Computed values

Task: estimate the r²SCAN+rVV10 result for Ba$_{2}$LuVO$_{6}$ (Fm$\bar{3}$m).
Answer: volume per atom 13.6 A^3/atom

Task: estimate the optB86b-vdW result for YInBr$_{4}$ (I4$_{1}$/a).
Answer: volume per atom 34.3 A^3/atom

Q: What does PBE give for rutile-type ZrO$_{2}$ (P4$_{2}$/mnm)?
A: The volume per atom is 13.1 A^3/atom.
As measured, ZrO2 (P21/c) has a volume of 11.88 Å³/atom (diffraction).

Task: estimate the r²SCAN+U result for LiFeAs$_{2}$O$_{7}$ (P2$_{1}$).
Answer: volume per atom 12.9 A^3/atom